Calculated properties

Formula; Symmetry; Case; Functional; Remark; Result; measured
Al2CS; R3m; -1% uniaxial strain along [1-100]; PBEsol; -; lowest optical phonon at the zone centre (negative if imaginary) 140.4 cm⁻¹; -
CsCu2I3; Cmcm; +1.5% biaxial strain in the (010) plane; PET-OMat-S (machine-learned potential); -; volume 38.2 Å³/atom; unstrained CsCu2I3 (Cmcm): volume = 34.94 Å³/atom (diffraction)
CsCl-type TaW; -; -; r2SCAN; doubtful: it includes the strain energy of another functional's geometry; energy of formation -0.09 eV/atom; -
potassium scandium chloride (K3ScCl6); Fm-3m; -; LDA; doubtful: it includes the strain energy of another functional's geometry; energy of formation -2.31 eV/atom; -